DFT results

[phonons alone in PBEsol, at 300 K] LiRhIn₂ [Fm3̄m]: electron mean free path λ (300 K) = 11.5 nm
[HSE06 with spin-orbit coupling] CdIBr [Pmn2₁]: CBM Rashba splitting coefficient calculated with HSE06 = 0.38 eV Å, single-axis share of the spin texture at the conduction band minimum in HSE06 = 55 %, overall weight of one spin axis in the CB-edge spin texture with the HSE06 hybrid functional = 55 %, valley splitting energy at the top of the valence band with the HSE06 hybrid functional = 0.000 meV, E_g^dir − E_g (HSE06+SOC) = 0.03 eV
[r²SCAN+D4] 2H-MoTe₂ [P6₃/mmc]: E_form = -0.31 eV atom⁻¹; vs experiment: MoTe2 (P21/m): formation enthalpy = -84 kJ/mol (powder, 298.15 K, quoted from O'Hare and Hope)
[r²SCAN+rVV10] ScHf₂Se₆ [P3̄1m]: E_form = -1.52 eV atom⁻¹
[HSE] LiAuAs₂I₈ [P1]: calculated minimum direct band gap = 2.85 eV
[r²SCAN] RbNaTa2O6 [Pmm2]: atomic volume = 12.7 Å^3/atom
[r²SCAN] AlNbO₄ [I4₁md], temperature: 300: proportion of heat-carrying phonon scattering due to four-phonon interactions in an r2SCAN BTE calculation at 300 K = 12 %, phonon MFP at 50% of cumulative κ_L at 300 K from the Boltzmann transport equation with r2SCAN = 10.7 nm
[r²SCAN] Ti₅ON₄ [Immm]: E_form = -2.08 eV atom⁻¹
[r²SCAN] BaPtPH [P213]: E_form = -0.83 eV atom⁻¹
[r²SCAN+rVV10] KPt₂S₃ [R3̄m] (remark: without LO-TO splitting): highest-frequency Γ mode without LO–TO splitting = 356 cm^-1
[r²SCAN] BaTa₂S₄ [Pmc2₁]: E_form = -1.59 eV atom⁻¹
[r²SCAN] HBO₂ [C2]: total magnetic moment per atom = 0.00 μB per atom